{"compound": "Au9HgSn2", "space_group": "C2", "system": "+2% biaxial strain in the (001) plane", "method": "r²SCAN", "density of states within about 0.4 eV of the Fermi level [states/eV per atom]": 0.281, "mean in-plane stress, positive in tension [GPa]": 1.215}
{"compound": "HfMn2", "space_group": "P63/mmc", "system": "-2% biaxial strain in the (11-20) plane", "method": "revPBE", "density of states within about 0.4 eV of the Fermi level [states/eV per atom]": 1.257}
{"compound": "ZrVO4", "space_group": "Pmc2_1", "system": "on the lattice of TiVO4", "method": "r²SCAN", "density of states within about 0.4 eV of the Fermi level [states/eV per atom]": 0.123, "spin polarisation near the Fermi level [%]": 99.43, "largest spin moment on one atom [μB]": 0.762}
{"compound": "GaB3N2P2", "space_group": "Cm", "system": "-1% biaxial strain in the (001) plane", "method": "GFN1-xTB (tight binding)", "density of states within about 0.4 eV of the Fermi level [states/eV per atom]": 0.119}
{"compound": "spinel CuTi2S4", "method": "r²SCAN", "remark": "doubtful", "density of states within about 0.4 eV of the Fermi level [states/eV per atom]": 0.456}
{"compound": "Pd5CuSn6", "space_group": "P-3m1", "method": "LDA", "density of states within about 0.4 eV of the Fermi level [states/eV per atom]": 0.400}
{"compound": "TiRuPt2Si8", "space_group": "Cmmm", "system": "at 12 GPa", "method": "GGA-PBEsol", "density of states within about 0.4 eV of the Fermi level [states/eV per atom]": 0.333}
{"compound": "Zr10SiAsSb6", "space_group": "P-31m", "system": "-1% uniaxial strain along [0001]", "method": "GGA-PBE", "density of states within about 0.4 eV of the Fermi level [states/eV per atom]": 0.481}
{"compound": "Li2CuO2", "space_group": "C2/c", "experiment": "Li2CuO2 (Immm): ordered moment = 0.96 μB (for Cu, with the whole moment ascribed to copper, at 1.5 K, by neutron diffraction, on a powder)", "method": "PBE+D3(BJ)", "density of states within about 0.4 eV of the Fermi level [states/eV per atom]": 0.174, "spin polarisation near the Fermi level [%]": -69.06, "largest spin moment on one atom [μB]": 0.595}
{"compound": "Sn3Sb2Te6", "space_group": "C2/m", "system": "+1.5% biaxial strain in the (010) plane", "method": "GGA-PBEsol", "density of states within about 0.4 eV of the Fermi level [states/eV per atom]": 0.349, "energy relative to the unstrained cell [meV/atom]": 4.488, "mean in-plane stress, positive in tension [GPa]": 1.499}
{"compound": "In3GaN2As2", "space_group": "P-4m2", "system": "+2% biaxial strain in the (100) plane, other dimensions held", "method": "PBE+D3", "density of states within about 0.4 eV of the Fermi level [states/eV per atom]": 0.186}
{"compound": "Mn2FeTe3", "space_group": "R32", "system": "-1.5% biaxial strain in the (0001) plane", "method": "r²SCAN", "density of states within about 0.4 eV of the Fermi level [states/eV per atom]": 0.672, "spin polarisation near the Fermi level [%]": -19.84, "largest spin moment on one atom [μB]": 4.040}
{"compound": "NbVN2", "space_group": "Pmm2", "method": "GGA-PBE", "density of states within about 0.4 eV of the Fermi level [states/eV per atom]": 0.183}
{"compound": "MnFePt2", "space_group": "Pmmm", "method": "GGA-PBEsol", "density of states within about 0.4 eV of the Fermi level [states/eV per atom]": 0.684, "largest spin moment on one atom [μB]": 3.529}
{"compound": "NbTi3O8", "space_group": "P2/m", "system": "+1% biaxial strain in the (010) plane", "method": "GGA-PBEsol", "remark": "doubtful", "density of states within about 0.4 eV of the Fermi level [states/eV per atom]": 0.311}
{"compound": "Ta4NbVN6", "space_group": "P-6", "method": "AM05", "density of states within about 0.4 eV of the Fermi level [states/eV per atom]": 0.205}
{"compound": "PdNi3Si8", "space_group": "Cmmm", "method": "GGA-PBEsol", "density of states within about 0.4 eV of the Fermi level [states/eV per atom]": 0.306}
{"compound": "AuCu2Sn3", "space_group": "P-3m1", "method": "GGA-PBEsol", "density of states within about 0.4 eV of the Fermi level [states/eV per atom]": 0.325}
{"compound": "Ta3Nb3C2N4", "space_group": "Cm", "method": "r²SCAN", "density of states within about 0.4 eV of the Fermi level [states/eV per atom]": 0.323}
{"compound": "Fe7Co5Ni2", "space_group": "P2/m", "method": "r²SCAN", "density of states within about 0.4 eV of the Fermi level [states/eV per atom]": 0.667, "spin polarisation near the Fermi level [%]": -61.18, "largest spin moment on one atom [μB]": 3.003}
{"compound": "Ta3NbV2N6", "space_group": "P321", "system": "+1.6% biaxial strain in the (0001) plane", "method": "GGA-PBEsol", "density of states within about 0.4 eV of the Fermi level [states/eV per atom]": 0.222, "energy relative to the unstrained cell [meV/atom]": 11.09, "mean in-plane stress, positive in tension [GPa]": 10.50}
{"compound": "Sn2Si4C3Ge3", "space_group": "Cm", "system": "+2.4% biaxial strain in the (010) plane", "method": "r²SCAN", "density of states within about 0.4 eV of the Fermi level [states/eV per atom]": 0.174, "energy relative to the unstrained cell [meV/atom]": 14.49, "mean in-plane stress, positive in tension [GPa]": 5.622}
{"compound": "LaGdCuO4", "space_group": "Cmcm", "method": "r²SCAN", "density of states within about 0.4 eV of the Fermi level [states/eV per atom]": 0.115, "spin polarisation near the Fermi level [%]": 2.98, "largest spin moment on one atom [μB]": 6.837}
{"compound": "TaWMo2Si8", "space_group": "Cmm2", "method": "LDA", "density of states within about 0.4 eV of the Fermi level [states/eV per atom]": 0.240}
{"compound": "ordered W0.25Mo0.75N", "space_group": "P6_3mc", "system": "at 5 GPa", "method": "GGA-PBEsol", "density of states within about 0.4 eV of the Fermi level [states/eV per atom]": 0.396}
{"compound": "WCrO6", "space_group": "P4/nmm", "method": "LDA", "density of states within about 0.4 eV of the Fermi level [states/eV per atom]": 0.127}
{"compound": "Zr2AlN3", "space_group": "I4/mmm", "method": "GGA-PBE", "density of states within about 0.4 eV of the Fermi level [states/eV per atom]": 0.181}
{"compound": "BaW6O18", "space_group": "P6mm", "system": "-1.5% biaxial strain in the (0001) plane", "method": "GGA-PBEsol", "density of states within about 0.4 eV of the Fermi level [states/eV per atom]": 0.151, "mean in-plane stress, positive in tension [GPa]": -7.087}
{"compound": "Ta6NbC7", "space_group": "R-3m", "system": "+1% biaxial strain in the (0001) plane", "method": "GGA-PBEsol", "density of states within about 0.4 eV of the Fermi level [states/eV per atom]": 0.318, "energy relative to the unstrained cell [meV/atom]": 4.319, "mean in-plane stress, positive in tension [GPa]": 6.278}
{"compound": "Mo2CrN3", "space_group": "Cmc21", "system": "+1.2% biaxial strain in the (001) plane", "method": "LDA", "density of states within about 0.4 eV of the Fermi level [states/eV per atom]": 0.635}
{"compound": "IrCu3Al8", "space_group": "C222", "method": "GGA-PBE", "density of states within about 0.4 eV of the Fermi level [states/eV per atom]": 0.379}
{"compound": "LaSi6", "space_group": "P4/nbm", "system": "on the lattice of LaAl6", "method": "GGA-PBE", "density of states within about 0.4 eV of the Fermi level [states/eV per atom]": 0.513}